crystal & space group & theory & result & observed \\
\hline
Al1 Cs1 F4 & P$\bar{6}$2m & r2SCAN meta-GGA & hydrostatic piezoelectric coefficient d$_{h}$ 0.0 pC/N; highest piezoelectric charge constant in shear 3.0 pC/N; max. thickness-shear k² 0.3 % & - \\
Zr6OsPb2 & Cmcm & r2SCAN meta-GGA & crystal density 9.69 g/cm3; E$_{compound}$ − E$_{competing}$ phases 124 meV/atom; cohesive energy of the solid 5.56 eV per atom; total density of states (TDOS) at E$_{F}$ 0.77 per eV per atom & - \\
ZrBeSi & P-6m2 & r2SCAN meta-GGA & crystal density 4.88 g/cm3; E$_{compound}$ − E$_{competing}$ phases -104 meV/atom; cohesive energy of the solid 5.50 eV per atom; total density of states (TDOS) at E$_{F}$ 0.10 per eV per atom & ZrBeSi (filled NiAs type, P63/mmc): density 4.95 g/cm³ (X-ray diffraction) \\
Ga2 Sr1 Te4 & I422 & HSE06 hybrid DFT & calculated band-gap energy 1.03 eV & Ga2 Sr1 Te4 (I4/mcm): band gap 0.93 eV (powder, 295 K, diffuse reflectance) \\
Pb1 S1 & Pnma & r²SCAN+rVV10 & static dielectric constant 48.6 & Pb1 S1 (rock salt, Fm-3m): static permittivity 170 (300 K) \\
Cu3MgS8 & C2/m & r2SCAN meta-GGA & median-to-maximum ratio of the plasma frequencies along the three principal axes 0.84; mean imaginary relative permittivity ε″ due to interband transitions in the 800–2500 nm range 11.1; volume-normalized absorption cross-section of a small spherical particle in water, averaged over λ = 700–1350 nm 28.4 μm² per μm³; volume-normalized absorption cross-section of a small spherical particle in water, averaged over λ = 400–700 nm 10.5 μm² per μm³ & - \\
Ag1 F2 Na1 & R$\bar{3}$m & r2SCAN meta-GGA & enthalpy of formation -2.03 eV per atom & - \\
Ca1 Pd2 Sn1 & Fm$\bar{3}$m & DFT (PBEsol) & crystal density 8.35 g/cm3; total density of states (TDOS) at E$_{F}$ 0.46 per eV per atom & - \\
Ba1 Cd1 Cs2 Sb2 & Pmc2$_{1}$ & r²SCAN+rVV10 & enthalpy of formation -0.79 eV per atom & - \\
SbIF2 & Cm & rev-vdW-DF2 & calculated band-gap energy 2.40 eV & - \\
H2 O4 Sr2 & C2/m & r²SCAN+rVV10 & cell volume per atom 12.8 Å^3/atom & - \\
Al3 Pd2 Y1 & P6/mmm & PBEsol with the coupling to phonons & Sommerfeld coefficient 8.03 mJ/(mol K²) & - \\